PBEsol predicts that cubic Ca<sub>3</sub>O<sub>4</sub>Zn (space group #221) has a ΔH<sub>f</sub> of -2.58 eV/atom.

MACE-MPA-0 (machine-learned potential) predicts that rhombohedral CNNbTa (space group #160) has a ΔH<sub>f</sub> of -0.82 eV/atom.

PBE+D3(BJ) predicts that trigonal CdMgO<sub>3</sub>Zn (space group #156) (remark: doubtful: it includes the strain energy of another functional's geometry) has a ΔH<sub>f</sub> of -1.70 eV/atom.

PET-OMat-S (machine-learned potential) predicts that trigonal Ir<sub>2</sub>NiPt (space group #156) has a ΔH<sub>f</sub> of 0.06 eV/atom.

PBE gives rhombohedral Cd<sub>2</sub>SSe (space group #166) a ΔH<sub>f</sub> of -0.48 eV/atom.

PBEsol gives a sheet of MnCl2 (remark: not the ground state) a ΔH<sub>f</sub> of -1.08 eV/atom.

PBE gives NiZn2Te3 (space group Imm2) a ΔH<sub>f</sub> of -0.26 eV/atom.

PBE predicts that orthorhombic HfSi<sub>3</sub>Ti<sub>2</sub> (space group #65) (remark: doubtful: it includes the strain energy of another functional's geometry) has a ΔH<sub>f</sub> of -0.48 eV/atom.

PET-OMat-S (machine-learned potential) predicts that trigonal Fe<sub>2</sub>MnNi<sub>9</sub> (space group #164) has a ΔH<sub>f</sub> of -0.10 eV/atom.

PET-OMat-S (machine-learned potential) predicts that HfNb6N7 (space group R-3m) has a ΔH<sub>f</sub> of -1.04 eV/atom.

PBE gives pyrite-type PtSb2 (space group Pa-3) a ΔH<sub>f</sub> of -0.47 eV/atom. As measured, it has a formation enthalpy of -161 kJ/mol (at 298 K, by direct synthesis calorimetry).

PBE+U gives DyGd2Co7C2 (space group P63/mmc) a ΔH<sub>f</sub> of -0.19 eV/atom.

AM05 gives Ga2AlAs3 (space group Cm) (remark: doubtful: it includes the strain energy of another functional's geometry) a ΔH<sub>f</sub> of -0.34 eV/atom.

PBE gives α-O<sub>3</sub>W (space group #130) (remark: doubtful: it includes the strain energy of another functional's geometry) a ΔH<sub>f</sub> of -2.25 eV/atom. In experiments on O3W (P21/c), the formation enthalpy is -201.45 kcal/mol (298 K, yellow form).

PBEsol predicts that hexagonal BaMoS<sub>3</sub> (space group #194) has a ΔH<sub>f</sub> of -1.25 eV/atom.

PBE+U predicts that monoclinic Ba<sub>5</sub>Cr<sub>5</sub>O<sub>14</sub> (space group #12) has a ΔH<sub>f</sub> of -2.66 eV/atom.

PET-OMAD-S (machine-learned potential) predicts that CsKAgAuCl6 (space group F-43m) has a ΔH<sub>f</sub> of -1.08 eV/atom.

PBEsol predicts that chalcopyrite As<sub>2</sub>CdSi has a ΔH<sub>f</sub> of -0.09 eV/atom. Experimentally, it has a formation enthalpy of -74.5 kJ/mol, or -0.193 eV/atom.

PBEsol gives hexagonal As<sub>2</sub>CoLi<sub>6</sub> (space group #189) a ΔH<sub>f</sub> of -0.22 eV/atom.

PBE+U predicts that Ag₆GdGe₄ (space group Amm2) has a ΔH<sub>f</sub> of -0.02 eV/atom.

r2SCAN predicts that trigonal Hg<sub>6</sub>S<sub>2</sub>SeTe<sub>3</sub> (space group #157) has a ΔH<sub>f</sub> of -0.18 eV/atom.

MACE-MPA-0 (machine-learned potential) gives hexagonal MoNa<sub>2</sub>Se<sub>4</sub> (space group #189) (remark: doubtful: it relaxed to a cell whose proportions differ from the given one's by over 8%) a ΔH<sub>f</sub> of -0.57 eV/atom.

PBE predicts that ZrHf3Si4 (space group Pmm2) (remark: doubtful: it includes the strain energy of another functional's geometry) has a ΔH<sub>f</sub> of -0.51 eV/atom.

rSCAN predicts that tetragonal O<sub>6</sub>PbSnTi<sub>2</sub> (space group #123) (remark: doubtful: it includes the strain energy of another functional's geometry) has a ΔH<sub>f</sub> of -2.42 eV/atom.